Computed values

Compound; Space group; Case; Functional; Result; experiment
AuTe2I; Pmma; +1.5% uniaxial strain along [001]; r2SCAN meta-GGA; volume 32.1 Å^3/atom; unstrained AuTe2I (Pmma): volume = 30.24 Å³/atom (diffraction)
Cd2HgZnS4; P3m1; +1.6% biaxial strain in the (0001) plane, other dimensions held; r2SCAN meta-GGA; "nearest-neighbor distance averaged over all atoms 2.493 Å; d_min(Cd–first shell) 2.548 Å; distance from Cd to its farthest first-shell neighbor 2.559 Å"; -
ilmenite-type MgGeO3; R-3; on the lattice of MgTiO3; HSE06 hybrid DFT; computed band gap 5.67 eV; unstrained MgGeO3 (Pbca): optical gap = 5.68 eV (polycrystal, 295 K, diffuse reflectance)
MoGe2; Pnma; +1.5% biaxial strain in the (001) plane; DFT (PBEsol); "distance from Mo to its farthest first-shell neighbor 2.844 Å; (001) out-of-plane strain -0.769 %"; -